{"formula": "TaMoN2", "sg": "P-3m1", "case": "(10-10) surface, 7.4 Å film", "xc": "GGA-PBEsol", "surface formation energy [J/m²]": 2.38}
{"formula": "W3Ag", "sg": "Pm-3m", "case": "neutral Ag vacancy, supercell of 32 atoms, under tungsten-rich conditions", "xc": "PET-MAD-S 1.6 (machine-learned potential)", "defect formation energy [eV]": 4.38}
{"formula": "2H-WS2", "case": "sheet, 3 monolayers", "xc": "rev-vdW-DF2", "calculated band gap Eg [eV]": 1.21, "experiment": "WS2 (single layer 1H, P63/mmc): band gap 2.4 eV (monolayer, film)"}
{"formula": "CsCl", "sg": "Pm-3m", "case": "(110) face, 11.2 Å thick layer", "xc": "GGA-PBE", "ionization potential [eV]": 5.43, "experiment": "CsCl (Pm-3m): ionisation energy 7.71 eV (photoelectric threshold)"}